With r²SCAN, we obtain for orthorhombic CuNiY2 (No. 38) a mean atomic volume of 20.7 Å³/atom.

Calculations on tetragonal Al3AgY4 (No. 139) with PET-OMat-S (machine-learned potential) yield a mean atomic volume of 23.8 Å³/atom.

With PET-MAD-S 1.6+D3(BJ) (machine-learned potential), we obtain for monoclinic TeCl (No. 12) a mean atomic volume of 29.2 Å³/atom.

Calculations on orthorhombic Al9WMo2 (No. 69) with SCAN yield a mean atomic volume of 14.8 Å³/atom.

Calculations on C15 Co2Nb (biaxially strained by +3% in the (001) plane) with GGA-PBEsol yield a mean atomic volume of 12.6 Å³/atom. As measured, unstrained Co2Nb (Fd-3m) has a volume of 12.95 Å³/atom (diffraction).

With GGA-PBEsol, we obtain for zinc-blende GaSb (under 3 GPa) a mean atomic volume of 27.1 Å³/atom.

Calculations on SrGeP2 (I-42d) with r²SCAN yield a mean atomic volume of 24.3 Å³/atom.

Calculations on Pb2MgSnSe4 (P2/m) with CHGNet 0.3.0 (machine-learned potential) yield a mean atomic volume of 27.1 Å³/atom.